{"compound": "monoclinic BaTiO₃", "space_group": "P2₁/m", "method": "PET-OMat-S (machine-learned potential)", "volume per atom [Å3/atom]": 20.0, "expt.": "BaTiO3 (R3m): volume = 12.83 Å³/atom (diffraction)"}
{"compound": "tetragonal La₂CoNiN", "space_group": "P4/mmm", "system": "neutral nitrogen-site vacancy (V_N), 30-atom cell, from the pure elements", "method": "PBEsol", "E_form [eV]": 3.78}
{"compound": "orthorhombic HfNb₁₁", "space_group": "Cmmm", "method": "PBEsol", "lowest Γ-point phonon frequency excluding acoustic modes (imaginary reported as negative) [cm-1]": 85.70}
{"compound": "Nb3IrPt2", "space_group": "P4/mmm", "system": "(101) surface, 10.9 Å film", "method": "BLYP", "vacuum work function [eV]": 3.89}
{"compound": "Y4AgZn", "space_group": "P4/mmm", "system": "(110) surface, 7.5 Å film", "method": "PET-OMAD-S (machine-learned potential)", "surface formation energy [J/m^2]": 0.93}
{"compound": "monoclinic CaPd₆Sn₆", "space_group": "C2/m", "system": "antimony on the tin site (Sb_Sn) (site 2 of 3), 1 in 12", "method": "PBEsol", "electronic density of states near the Fermi level (within about 0.4 eV) [states/eV per atom]": 0.415}
{"compound": "triclinic Ca₂Au₄SO₇", "space_group": "P1", "system": "middle pair", "method": "vdW-DF3-opt1", "remark": "doubtful: it includes the strain energy of another functional's geometry", "defect pairing energy (negative when pairing is favourable) [eV]": -0.042}
{"compound": "cubic PdSe₂", "space_group": "Pa3̄", "system": "titanium on the palladium site (Ti_Pd), 1 in 8", "method": "TASK", "electronic density of states near the Fermi level (within about 0.4 eV) [states/eV per atom]": 0.590}
{"compound": "Fe6AlSn", "space_group": "P4/mmm", "system": "neutral Fe vacancy (next to 8 Fe), 32-atom cell", "method": "PBEsol", "mean radial displacement of the defect's first coordination shell (positive outward) [Å]": -0.101, "maximum atomic displacement in the host lattice [Å]": 0.106}
{"compound": "tetragonal Co₃Al₂Si", "space_group": "P4/mmm", "method": "LDA", "magnetic moment per atom [Bohr magnetons per atom]": 0.16}
{"compound": "orthorhombic In₈P₇As", "space_group": "Amm2", "system": "neutral indium-site vacancy (V_In) (site 2 of 6), 32-atom cell", "method": "revTPSS", "remark": "doubtful", "total magnetization of the cell [μB]": 0.185, "largest atomic spin magnetic moment [μB]": 0.016}
{"compound": "monoclinic Y₃GeTe₂", "space_group": "C2/m", "system": "lutetium on the yttrium site (Lu_Y) (site 2 of 2), 1 in 18", "method": "HSE06", "remark": "doubtful: it includes the strain energy of another functional's geometry", "substitution energy E_sub [eV]": 0.39}
{"compound": "monoclinic Sc₂PSb", "space_group": "C2/m", "method": "r2SCAN+SOC", "electronic density of states near the Fermi level (within about 0.4 eV) [states/eV per atom]": 0.215}
{"compound": "rhombohedral Pd₂Sn₄Sb", "space_group": "R3̄m", "system": "neutral antimony on the palladium site (Sb_Pd), 28-atom cell, from the pure elements", "method": "OFR2", "remark": "doubtful: it includes the strain energy of another functional's geometry", "E_form [eV]": 1.69}
{"compound": "NiWO4", "space_group": "P2/c", "system": "Fe substituting for W, 1 in 4", "method": "r2SCAN", "remark": "not the ground state", "lattice parameter along the a axis [Å]": 4.494, "b-axis length [Å]": 5.556, "unit-cell edge length c [Å]": 4.875, "average distance from the dopant site to its 6 nearest neighbors [Å]": 1.897, "volumetric strain based on volume per atom [%]": -4.305}
{"compound": "monoclinic MnFe₈Pt₂Pd", "space_group": "Pm", "system": "neutral nitrogen interstitial (Nᵢ), 24-atom cell", "method": "r2SCAN", "remark": "not the ground state", "electronic density of states near the Fermi level (within about 0.4 eV) [states/eV per atom]": 0.716, "spin polarization near E_F [%]": -53.07, "total magnetization of the cell [μB]": 53.41, "largest atomic spin magnetic moment [μB]": 3.104}
{"compound": "SnGa2O4", "space_group": "Ama2", "method": "PBE0", "computed maximum gap around the Fermi energy [eV]": 4.867, "computed HOMO-LUMO gap [eV]": 4.867}
{"compound": "Ta4SnC2P", "space_group": "P-6m2", "system": "(11-20) surface, 4.9 Å film", "method": "PET-MAD-S 1.6 (machine-learned potential)", "surface formation energy [J/m^2]": 2.44}
{"compound": "monoclinic YSc₂InN₄", "space_group": "C2/m", "method": "LDA", "directional harmonic mean hole mass ⟨1/m_h*⟩⁻¹ [m₀]": 0.564}
{"compound": "tetragonal Ir₅InAl₄", "space_group": "P4/mmm", "method": "PBEsol", "electronic density of states near the Fermi level (within about 0.4 eV) [states/eV per atom]": 0.223}
{"compound": "tetragonal Tl₄InBr₅ (100) surface", "space_group": "I4/m", "system": "20.7 Å film", "method": "PBEsol", "EA [eV]": 3.29}
{"compound": "rhombohedral Zr₃Ti₄N₇", "space_group": "R3̄m", "method": "WC", "electronic density of states near the Fermi level (within about 0.4 eV) [states/eV per atom]": 0.384}
{"compound": "tetragonal AuCuIn", "space_group": "I4/mmm", "method": "r2SCAN", "lattice parameter along the a axis [Å]": 3.960, "unit-cell edge length c [Å]": 13.62, "D_calc [g/cm3]": 11.68, "average nearest-neighbor distance [Å]": 2.694, "smallest interatomic separation [Å]": 2.642}
{"compound": "tetragonal MoCuAl₄ (101) surface", "space_group": "P4/mmm", "system": "6.7 Å film", "method": "vdW-DF3-opt1", "remark": "doubtful: the cells may differ in a second way, such as a distortion that only some of them made, so their differences needn't come from the stated change", "vacuum work function [eV]": 4.43}